{"formula": "gold", "xc": "PBEsol, at 300 K with vibrations, on the crystal relaxed again in that", "volume [Å³ per atom]": 17.2, "observed": "volume = 16.96 Å³/atom (diffraction)"}
{"formula": "BaIn2O4", "sg": "P21/c", "xc": "r²SCAN+D3", "lattice constant a [Å]": 10.386, "lattice constant b [Å]": 5.831, "lattice constant c [Å]": 14.424, "cell angle β [degrees]": 109.97}